| formula | symmetry | case | method | result | expt. |
|---|---|---|---|---|---|
| BaCa6Pd3O12 | C2 | - | DFT (r2SCAN) | magnetic moment 0.00 μB per atom | - |
| silicon monophosphide | I4/m | - | GW (G0W0@r2SCAN) | calculated band-gap energy 1.75 eV | SiP (Cmc21): band gap = 1.71 eV |
| Y3CN | Fddd | - | DFT (r2SCAN) | crystal density 5.04 g/cm^3; cohesive energy Ec 5.94 eV/atom; Fermi-level density of states 0.281 per eV per atom | - |
| ErNi2P2 | I4/mmm | (114) surface, no spin | DFT (r2SCAN) | WF 3.80 eV | - |